{"compound": "MnAgF₄", "space_group": "P2₁/c", "method": "HSE", "mean atomic volume [Å³ per atom]": 14.4}
{"compound": "Al₁₅Ga₁₆InAs₃₂", "space_group": "I-42m", "method": "r2SCANh", "mean atomic volume [Å³ per atom]": 22.9}
{"compound": "TlO₂H", "space_group": "Pnma", "method": "r²SCAN", "mean atomic volume [Å³ per atom]": 11.8}
{"compound": "pyrite-type GeN2", "space_group": "Pa-3", "method": "r²SCAN", "mean atomic volume [Å³ per atom]": 8.5}
{"compound": "PdCuS₂", "space_group": "P4₂/mmc", "method": "r²SCAN", "mean atomic volume [Å³ per atom]": 18.1}
{"compound": "rubidium metatitanate", "space_group": "Cmce", "system": "no spin", "method": "r2SCAN+rVV10", "mean atomic volume [Å³ per atom]": 19.5}
{"compound": "Pr3Cu4Si4", "space_group": "Immm", "method": "r²SCAN", "mean atomic volume [Å³ per atom]": 18.4}
{"compound": "In₄Sr₉H", "space_group": "I4/m", "method": "r2SCAN+rVV10", "mean atomic volume [Å³ per atom]": 35.8}
{"compound": "AgSbS", "space_group": "Pnma", "method": "HSE", "mean atomic volume [Å³ per atom]": 27.4}
{"compound": "AlAg₂BS₄", "space_group": "I-4", "method": "r²SCAN", "mean atomic volume [Å³ per atom]": 18.6}
{"compound": "VSc₁₆Mg₇O₃₂", "space_group": "P-43m", "method": "r2SCAN0", "mean atomic volume [Å³ per atom]": 11.9}
{"compound": "Ta₂₄GaY₇N₄₈", "space_group": "Cm", "method": "r2SCANh", "mean atomic volume [Å³ per atom]": 11.3}
{"compound": "Ca3Al8RhO16", "space_group": "Cm", "method": "PBE0", "mean atomic volume [Å³ per atom]": 10.2}
{"compound": "FeNb₈Ti₇C₁₆", "space_group": "P-1", "system": "no spin", "method": "r²SCAN", "mean atomic volume [Å³ per atom]": 10.6}
{"compound": "ScHf5N4", "space_group": "C2/m", "method": "GGA-PBEsol", "mean atomic volume [Å³ per atom]": 13.6}
{"compound": "Rh₄Fe", "space_group": "I4/m", "method": "r²SCAN", "mean atomic volume [Å³ per atom]": 13.5}
{"compound": "A15 Mo3Sn", "space_group": "Pm-3n", "method": "GGA-PBEsol", "mean atomic volume [Å³ per atom]": 16.2}
{"compound": "Sr₂PH", "space_group": "P2₁/c", "method": "r2SCAN+rVV10", "mean atomic volume [Å³ per atom]": 24.5}
{"compound": "thallium bismuth sulfide", "space_group": "R-3m", "experiment": "volume 26.59 Å³/atom (295 K, diffraction)", "method": "HSEsol", "mean atomic volume [Å³ per atom]": 26.2}
{"compound": "ULiCsF₈", "space_group": "I-4", "method": "r²SCAN", "mean atomic volume [Å³ per atom]": 17.8}
{"compound": "Ga₈Cu₄Dy", "space_group": "I4/mmm", "method": "r²SCAN", "mean atomic volume [Å³ per atom]": 15.2}
{"compound": "CuBi₁₅Y₁₆O₄₈", "space_group": "P1", "method": "r²SCAN", "mean atomic volume [Å³ per atom]": 16.1}
{"compound": "Ag₃₂NbSc₃₁", "space_group": "Im-3m", "system": "no spin", "method": "r²SCAN", "mean atomic volume [Å³ per atom]": 19.8}
{"compound": "Mo₂W₃Nb", "space_group": "Imma", "method": "r²SCAN", "mean atomic volume [Å³ per atom]": 16.1}